Calculations on L12 Pd$_{3}$Ti (+2.4% (111) biaxial strain) with SevenNet-l3i5 (machine-learned potential) (remark: without LO-TO splitting) yield an ω$_{max}$(Γ) of 213 cm^-1.

Calculations on HfPd$_{7}$ in Fm$\bar{3}$m with revTPSS yield a D(E) averaged from about 0.2 eV below to about 0.2 eV above E$_{F}$ of 0.906 states/eV per atom.

Calculations on Cl$_{2}$SSb$_{2}$SeZn in Cm with HSE06 hybrid DFT yield a theoretical lowest direct band-gap energy E$_{dir}$ of 2.033 eV, a hole effective mass (harmonic mean over directions) of 0.773 m_0 and a median optical transition energy E$_{med}$ of 4.882 eV.

Experiment gives unstrained CO2 (Pa-3) a volume of 14.82 Å³/atom (150 K, diffraction). Calculations on CO2 in Pbcn (-2.25% biaxial strain in the (100) plane) with HSE06+D3 yield an average volume per atom of 15.0 Å³/atom.

Calculations on Ag$_{2}$SrTe$_{2}$ in P$\bar{3}$m1 with DFT (PBEsol) (remark: doubtful) yield an ε(0) of 14.5.

With HSE06 hybrid DFT, we obtain for Mg$_{2}$PbTe$_{4}$Zn in Pm (+1% [100] uniaxial strain) a photon energy at which the absorption coefficient reaches 10 μm⁻¹ of 2.497 eV, a R(589 nm) of 27.85 %, a 589 nm refractive index of 3.235, an extinction coefficient at 589 nm of 0.025, a 193 nm refractive index of 1.685 and an extinction coefficient at 193 nm of 2.151.

Calculations on ordered Hf$_{0.75}$Zr$_{0.25}$O$_{2}$ in R$\bar{3}$m (under an applied pressure of 10 GPa) with DFT (PBEsol) yield a hole effective mass (harmonic mean over directions) of 0.702 m_0.

Calculations on K$_{3}$Li$_{2}$Nb$_{5}$O$_{15}$ in P4/mbm (+1.5% (110) biaxial strain) with DFT (PBEsol) yield an average volume per atom of 13.0 Å³/atom.